Task: estimate the MACE-MPA-0 (machine-learned potential) result for PbBi2SnO6 in R3 (remark: without LO-TO splitting).
Answer: ω$_{max}$(Γ) 503 1/cm

Q: What does MACE-MPA-0 (machine-learned potential) give for w-BN in P63mc (remark: doubtful: it includes the strain energy of another functional's geometry)?
A: The enthalpy of formation is -1.25 eV atom⁻¹.
In experiments on BN (P63mc), the formation enthalpy is -262 kJ/mol (w-BN (wurtzitic), 298 K, derived from measured w-BN to h-BN transformation enthalpy, differential scanning calorimetry).

Q: What does DFT (PBE) give for ZnSiO$_{3}$ in C2/m (+1% uniaxial strain parallel to [010])?
A: The electron effective mass m* is 0.31 m_e.

Task: estimate the DFT (PBE) result for a sheet of WNbS$_{4}$ (under an in-plane biaxial strain of +1.6%).
Answer: density of states N(E) averaged over approximately E$_{F}$ ± 0.2 eV 0.425 states/eV per atom, energy relative to the unstrained structure 6.652 meV atom⁻¹ and average in-plane stress (tensile positive) 2.349 N/m

Q: What does DFT (PBEsol) give for CSi$_{7}$ in Amm2?
A: The cell volume per atom is 17.3 A^3/atom.

Task: estimate the DFT (PBE) result for Cu$_{3}$PS$_{4}$ in Pc (remark: doubtful: it includes the strain energy of another functional's geometry).
Answer: energy relative to the Pmn21 ordering 111.4 meV atom⁻¹

Q: What does DFT (PBE) give for WZrTe$_{8}$ in P422?
A: The frequency of the lowest Γ-point optical mode (negative values denote imaginary frequencies) is 54.76 1/cm.

Q: What does MACE-MPA-0 (machine-learned potential) give for Ti2MoNiSi4 in Pm (+6.75% shear strain between [010] and [001])?
A: The energy relative to the unstrained structure is 27.16 meV atom⁻¹ and the shear stress is 9.097 GPa.

Q: What does MACE-MPA-0 (machine-learned potential) give for Sr2HfNbO6 in P4/mmm?
A: The VRH shear modulus G is 82.76 GPa, the isotropic Young's modulus in the Voigt–Reuss–Hill (VRH) scheme is 212.2 GPa, the elastic stiffness constant C$_{11}$ is 330.8 GPa, the elastic stiffness constant C$_{12}$ is 74.93 GPa, the elastic stiffness constant C$_{13}$ is 82.30 GPa and the elastic stiffness constant C$_{33}$ is 318.2 GPa.

Q: What does SCAN give for SnPt$_{2}$Re$_{2}$Sb in R3m?
A: The net magnetic moment μ is 0.46 Bohr magnetons per atom.

Task: estimate the PET-OMAD-S (machine-learned potential) result for ordered Sc$_{0.5}$Ga$_{0.5}$N in R$\bar{3}$m.
Answer: elastic stiffness constant C$_{44}$ 77.63 GPa

Q: What does vdW-DF give for ordered Hf$_{0.6}$Zr$_{0.4}$S$_{2}$ in P$\bar{3}$m1 (remark: doubtful: it includes the strain energy of another functional's geometry)?
A: The enthalpy of formation is -1.88 eV atom⁻¹.

Q: What does PET-OMAD-S (machine-learned potential) give for ordered Ta$_{0.5}$Nb$_{0.5}$P in Pmm2 (Pmm2-ordered, unlike-pair fraction 38%)?
A: The E − E(Pmm2 order, 25% unlike pairs) is -0.734 meV atom⁻¹.

Q: What does SevenNet-l3i5 (machine-learned potential) give for vacancy-ordered double perovskite WCs$_{2}$Cl$_{6}$?
A: The cell volume per atom is 32.9 A^3/atom.
As measured, it has a volume of 29.87 Å³/atom (293 K, diffraction).

Q: What does GFN1-xTB (tight binding) give for rock-salt InN in Fm$\bar{3}$m (biaxially strained by -0.75% in the (001) plane)?
A: The cell volume per atom is 14.2 A^3/atom.
Experiment gives unstrained InN (P63mc) a volume of 15.39 Å³/atom (diffraction).

Q: What does SevenNet-l3i5 (machine-learned potential) give for Na3As-type Na$_{3}$Sb (biaxially strained by +2.4% in the (11$\bar{2}$0) plane)?
A: The energy relative to the unstrained structure is 3.519 meV atom⁻¹ and the mean biaxial stress (tension positive) is 0.741 GPa.